1. AlBO3 (C2/c): HSE06 V/N 7 Å³ per atom [lab value: AlBO3 (R-3c): volume 7.91 Å³/atom (diffraction)]
2. Cs4CaNi3F12 (R-3m): r²SCAN+U V/N 17 Å³ per atom
3. NaFeF4 (Cmc21): r2SCAN V/N 13 Å³ per atom [lab value: NaFeF4 (P21/c): volume 12.99 Å³/atom (diffraction)]
4. KLaSn (Pnma): r2SCAN V/N 39 Å³ per atom
5. LuOCl (P4/nmm): optB86b-vdW V/N 16 Å³ per atom
6. NaAcPd2 (Fm-3m): r2SCAN V/N 24 Å³ per atom
7. LuHfTaO6 (C2/c): PBE V/N 13 Å³ per atom
8. SrBi2O4Cl (P4/mmm): r²SCAN+rVV10 V/N 18 Å³ per atom
9. Mn6PdAu2 (I4/mmm): r2SCAN V/N 15 Å³ per atom
10. PuMnH8 (Fm-3m): r2SCAN V/N 7 Å³ per atom
11. Li2SiF6 (R3): r2SCAN V/N 10 Å³ per atom
12. Li2CoF4 (P-1): r2SCAN V/N 10 Å³ per atom
13. Ca5As3H (P63/mcm): r²SCAN+rVV10 V/N 23 Å³ per atom
14. Ta2Re3O15 (R-3m): PBE V/N 14 Å³ per atom
15. TlFeO3 (Pnma): r2SCAN V/N 11 Å³ per atom [lab value: volume 11.28 Å³/atom (diffraction)]
16. CuFeTeSe (I212121): r2SCAN V/N 24 Å³ per atom
17. Hf2Sn3O10 (C2/m): r2SCAN V/N 12 Å³ per atom
18. KOsO3 (Pm-3m): r²SCAN+rVV10 V/N 12 Å³ per atom
19. MnCrTeSeI (Pnma): r²SCAN+rVV10 V/N 26 Å³ per atom
20. ScNiC (P42/mmc): r2SCAN V/N 13 Å³ per atom
21. Th3Sn2N (P4/mbm): r2SCAN V/N 26 Å³ per atom
22. KSrBiF6 (P-6): HSE06 V/N 15 Å³ per atom
23. LuTaO4 (I41/a): r2SCAN V/N 12 Å³ per atom [lab value: LuTaO4 (P2/c): volume 11.92 Å³/atom (diffraction)]
24. IrSbTe (Pca21): PBE V/N 23 Å³ per atom
25. CeMgF6 (R-3): r2SCAN V/N 16 Å³ per atom
26. OsAsTe (P21/c), spin polarization neglected: r2SCAN V/N 20 Å³ per atom
27. GdNBr3 (F222): r2SCAN V/N 42 Å³ per atom
28. Cd(OH)F·H2O (Cm): r²SCAN+D4 V/N 10 Å³ per atom
29. TaBeB (Pnma): r2SCAN V/N 10 Å³ per atom
30. Fe5Co4Ga (P4/mmm): r2SCAN V/N 12 Å³ per atom
31. Fe3Sc2Ga3S12 (P63): r2SCAN V/N 22 Å³ per atom
32. Sr2SbCl (I41/amd): HSEsol V/N 34 Å³ per atom